First-principles data

La4In4SeS [C2/m]; SevenNet-l3i5 (machine-learned potential) (remark: without LO-TO splitting); ω_max(Γ) 182 1/cm
Li5BiF8 [#12]; r²SCAN (remark: without LO-TO splitting); ω_max(Γ) 519 1/cm
RbLi2SbBr6 [R-3], -1.6% biaxial strain in the (0001) plane; r²SCAN (remark: without LO-TO splitting); ω_max(Γ) 270 1/cm
delafossite PdCoO2 [R-3m]; r²SCAN (remark: without LO-TO splitting); ω_max(Γ) 714 1/cm [experimental value: highest zone-centre phonon = 730 cm⁻¹ (delafossite, single crystal)]
FeB-type hafnium monosilicide [#62], biaxially strained by +1.5% in the (100) plane, cell otherwise fixed; PBEsol (remark: without LO-TO splitting); ω_max(Γ) 387 1/cm
PtSSe [C2/m], -1.2% biaxial strain in the (100) plane; r2SCAN+D3(BJ) (remark: without LO-TO splitting); ω_max(Γ) 342 1/cm
BaSr2O3 [#71]; HSE06 (remark: without LO-TO splitting); ω_max(Γ) 352 1/cm
ordered Zn0.25Cd0.75S0.25Se0.5Te0.25 [#8]; HSE03 (remark: without LO-TO splitting); ω_max(Γ) 262 1/cm
Ti2PtRhCu2Al2 [P-4m2]; PBEsol (remark: without LO-TO splitting); ω_max(Γ) 333 1/cm
Sr2CoIrIn4 [Amm2]; PBEsol (remark: without LO-TO splitting); ω_max(Γ) 175 1/cm
ordered In0.4Ga0.6P0.2As0.8 [#160]; SG4 (remark: without LO-TO splitting); ω_max(Γ) 353 1/cm
NbCo2Sn [Fm-3m]; HSE06 (remark: without LO-TO splitting); ω_max(Γ) 214 1/cm
SrScSb [#139]; HSE06 (remark: without LO-TO splitting); ω_max(Γ) 227 1/cm
NbFeNiSi2 [#119]; PBEsol (remark: without LO-TO splitting); ω_max(Γ) 554 1/cm
Mg2Zn3Al [R-3m], +0.8% biaxial strain in the (0001) plane; PET-OMAD-S (machine-learned potential) (remark: without LO-TO splitting); ω_max(Γ) 355 1/cm
zinc(II) oxide [#156]; PBEsol (remark: without LO-TO splitting); ω_max(Γ) 540 1/cm [experimental value: ZnO (P63mc): highest zone-centre phonon = 551.7 cm⁻¹ (single crystal, 10 K, inelastic neutron scattering)]
B2 NiMn [Pm-3m], +4.5% uniaxial strain along [001]; PET-OMat-S (machine-learned potential) (remark: without LO-TO splitting); ω_max(Γ) 246 1/cm
lanthanum tantalate [#88], biaxially strained by +3.6% in the (001) plane, cell otherwise fixed; PET-OMat-S (machine-learned potential) (remark: without LO-TO splitting); ω_max(Γ) 776 1/cm [experimental value: unstrained LaTaO4 (P21/c): highest zone-centre phonon = 832 cm⁻¹ (polycrystal, 97.5% dense, infrared reflectivity fit)]
hcp Fe [P63/mmc], +1.5% biaxial strain in the (11-20) plane; r²SCAN (remark: without LO-TO splitting); ω_max(Γ) 309 1/cm
SrOCl [#12]; MACE-MPA-0+D3(BJ) (machine-learned potential) (remark: without LO-TO splitting); ω_max(Γ) 898 1/cm
ordered PbHf0.5Ti0.5O3 [#146], with the lattice vectors of Pb2HfZrO6; r²SCAN (remark: without LO-TO splitting); ω_max(Γ) 646 1/cm
Sr2Pd [#140]; PET-MAD-S 1.6 (machine-learned potential) (remark: without LO-TO splitting); ω_max(Γ) 137 1/cm
K2HfTaO6 [#225]; HSE06 (remark: without LO-TO splitting); ω_max(Γ) 879 1/cm
GaAl2N3 [P63mc], at 4 GPa; r²SCAN (remark: without LO-TO splitting); ω_max(Γ) 884 1/cm